Calculated properties

Calculations on the (10-11) surface of Pt2Cu (R-3m) (11.6 Å film) with PBEsol yield a mean density of states in a window of roughly ±0.2 eV centred on E_F of 1.095 states/eV per atom. With r2SCAN+SOC, we obtain for a neutral Ta vacancy (6-fold site) in HfTa3C2 (P63/mmc) (48-atom cell) a mean density of states in a window of roughly ±0.4 eV centred on E_F of 0.584 states/eV per atom. With rVV10, we obtain for the (110) TiRhCoSn surface (#216) (4.4 Å thick layer) (remark: not the ground state) a mean density of states in a window of roughly ±0.2 eV centred on E_F of 0.952 states/eV per atom and a max. atomic spin moment m_s of 0.000 μB. Calculations on the (101) V₆Ga₂C surface (#139) (17.6 Å thick layer) with r2SCAN+SOC yield a WF of 4.3 eV. Calculations on a Ga_Sb center in Pd₅Cu₂Sb (#69) (1 out of 4) with HSE06 yield a mean density of states in a window of roughly ±0.4 eV centred on E_F of 0.284 states/eV per atom. Calculations on Ta2TiSiC4 (P3m1) with r2SCAN+SOC (remark: doubtful: it includes the strain energy of another functional's geometry) yield a formation energy from the elements of -0.2 eV per atom. Calculations on a neutral La vacancy in LaN2 (I4/mmm) (24-atom cell, La-rich) with LDA (remark: doubtful: it includes the strain energy of another functional's geometry) yield an E_f of 5.3 eV. Calculations on Sn substituting for Ga in Mn2RhGa (F-43m) (1 in 8) with r2SCAN (remark: not the ground state; doubtful) yield a substitutional energy of 0.5 eV. With SCAN+rVV10, we obtain for a v_Al⁰ center in HfPtAl (#157) (relative to the pure elements, supercell of 27 atoms) (remark: doubtful: it includes the strain energy of another functional's geometry) an E_f of 3.0 eV. Calculations on lithium metathioborate (LiBS₂) (#122) with r2SCAN yield a hole conductivity effective mass (directional harmonic mean) of 0.495 m₀. With rVV10, we obtain for the (110) Hf₃Si surface (#82) (7.6 Å thick layer) (remark: doubtful: it includes the strain energy of another functional's geometry) a surface energy per unit area of 2.1 J/m^2. Calculations on the (101) Ti₃Ru₂Pt surface (#123) (8.8 Å thick layer) with LDA yield a mean density of states in a window of roughly ±0.2 eV centred on E_F of 0.797 states/eV per atom. Calculations on Ti₂GaN MAX phase with r2SCAN yield a mean density of states in a window of roughly ±0.4 eV centred on E_F of 0.411 states/eV per atom. Calculations on V₂PdAgS₄ (#164) with PBEsol yield a mean density of states in a window of roughly ±0.4 eV centred on E_F of 0.403 states/eV per atom. With r2SCAN, we obtain for the (112̄0) Ga₄N₃P surface (#160) (5.0 Å thick layer) a mean distance to the closest neighbouring atom of 1.941 Å, a film thickness measured between the outermost atomic centers of 4.452 Å and a minimum interatomic distance of 1.850 Å. Calculations on a Cd_Sb center in paraelectric antimony sulfoiodide (1 out of 8) with BEEF-vdW yield a computed maximum gap around the Fermi energy of 1.699 eV and a computed E_gap (HOMO-LUMO) of 0.000 eV. Experiment gives undoped SbSI (Pnma) a band gap of 1.88 eV. Calculations on a v_Te⁰ center (site 3 of 5) in Ge₈SSe₂Te₅ (#1) (relative to the pure elements, supercell of 48 atoms) with HSE06 (remark: doubtful: it includes the strain energy of another functional's geometry) yield an E_f of 2.4 eV. With PBEsol, we obtain for a Mn_Ni center (site 2 of 4) in Sc₃Ni₇P₄ (#12) (1 out of 14) a mean density of states in a window of roughly ±0.4 eV centred on E_F of 0.594 states/eV per atom, a spin polarisation near the Fermi level of 0.83 %, a total magnetization of the cell of 2.6 μB and a max. atomic spin moment m_s of 2.084 μB. Calculations on the (100) RbLi₂F₃ surface (#71) (3.8 Å thick layer) with HISS yield an EA of 0.8 eV. With MACE-MPA-0 (machine-learned potential), we obtain for a neutral Hf vacancy in Hf2NbAg (P4/mmm) (32-atom cell, from the pure elements) an E_f of 2.5 eV. Calculations on a v_Sr⁰ center (13-fold site) in Sr₄ZnIn (#123) (24-atom supercell) with r2SCAN+D3(BJ)-ATM+SOC yield a mean density of states in a window of roughly ±0.4 eV centred on E_F of 0.840 states/eV per atom. With HSE12s, we obtain for Sc4CoPd2Zn (R-3m) a mean density of states in a window of roughly ±0.4 eV centred on E_F of 0.461 states/eV per atom. With LDA, we obtain for an In_Bi center (site 4 of 4) in Bi₈Te₃ (#12) (1 out of 24) (remark: doubtful: it includes the strain energy of another functional's geometry) a substitutional energy of 0.6 eV. With HSE06, we obtain for the (110) CaSc₄Pd₅ surface (#123) (4.7 Å thick layer) a mean density of states in a window of roughly ±0.2 eV centred on E_F of 0.472 states/eV per atom. With PBEsol, we obtain for Ca₅MgS₆ (#12) (remark: doubtful) an average electron effective mass of 0.41 m₀. Calculations on the (112̄0) LiSrP surface (#187) (8.5 Å thick layer) with LDA yield an IP of 3.1 eV. Calculations on a Siᵢ⁰ center in Hf₃Co₂NiSi₃ (#156) (relative to the pure elements, supercell of 36 atoms) with PET-OMat-S (machine-learned potential) yield an E_f of -1.5 eV. Calculations on the (110) surface of Ta5W (P4/mmm) (9.2 Å film) with PET-OMat-S (machine-learned potential) yield a surface energy per unit area of 2.4 J/m^2. Calculations on a Ni_V center in cubic trivanadium silicide (1 out of 24) with HSE06 (remark: doubtful: it includes the strain energy of another functional's geometry) yield a substitutional energy of -0.3 eV. With vdW-DF-cx, we obtain for a v_Ba⁰ center (site 2 of 2) in Ba₃PbSn₂O₉ (#164) (relative to the pure elements, supercell of 30 atoms) (remark: doubtful: it includes the strain energy of another functional's geometry) an E_f of 10.1 eV. Calculations on the (100) TiWCu surface (#129) (4.7 Å thick layer) with HSE06 yield a computed energy gap of 0.0 eV. Calculations on a slab cut parallel to the (010) plane of TiVO₄ (t_film ≈ 8 Å, surface ∥ parent {100}_tet) with HSE03 yield a net spin moment of 0.2 μ_B/atom.